DFT (PBEsol) gives Co3Ag2Cu2 (space group Cm) (pressure: 10 GPa) a cell volume per atom of 11.9 Å^3/atom.
r2SCAN meta-GGA gives Au3InSb2 (space group Cmcm) (+2% [100] uniaxial strain) a cell volume per atom of 23.4 Å^3/atom.
MACE-MPA-0 (machine-learned potential) gives V4WCr3N4 (space group Amm2) a cell volume per atom of 10.2 Å^3/atom.
DFT (PBEsol) predicts that Nd2Ni4AlSi3 (space group P-4m2) has a cell volume per atom of 15.3 Å^3/atom.
When unstrained IrSn (P63/mmc) is measured, the volume is 19.05 Å³/atom (diffraction). r2SCAN meta-GGA gives NiAs-type IrSn ((11-20)-plane biaxial strain: -0.75%) a cell volume per atom of 19.4 Å^3/atom.
HSE06+D3 predicts that Zr2TiS3Se3 (space group R3) (-1% [11-20] uniaxial strain) has a cell volume per atom of 23.2 Å^3/atom.
DFT (PBEsol) predicts that La2InTe (space group Pmmm) has a cell volume per atom of 33.1 Å^3/atom.
r2SCAN meta-GGA gives HoAs2O4I (space group P4/mmm) a cell volume per atom of 15.5 Å^3/atom.